First-principles data

We ran LDA on AsMnO3 (R3m, No. 160) and found that its calculated electronic band gap is 0.00 eV.

When the (11-20) facet of CuNiSb2 (P-3m1, No. 164) (4.0 Å film) is calculated with PBEsol, the calculated electronic band gap is 0.00 eV.

When chalcopyrite AlLiTe2 is calculated with WC, the calculated electronic band gap is 2.24 eV.

When CaO6SrTi2 (P4/mmm, No. 123) is calculated with PBE, the calculated electronic band gap is 1.86 eV.

When a (110) film of GaSb (about 11 Å thick, with As for the outermost Sb) is calculated with HSE06@PBE, the calculated electronic band gap is 0.84 eV.

When a 2D sheet of α-GeSe (3 layers) is calculated with HSE06@PBE, the calculated electronic band gap is 1.40 eV. Experiment gives GeSe (Pnma) a band gap of 1.26 eV (nanostructure, 4 layers, diffuse reflectance).

We ran LDA on Al4La3O12Y (Im-3m, No. 229) and found that its calculated electronic band gap is 3.20 eV.

When the (10-10) facet of CoRe3 (P63/mmc, No. 194) (13.8 Å film) is calculated with PBEsol, the calculated electronic band gap is 0.00 eV.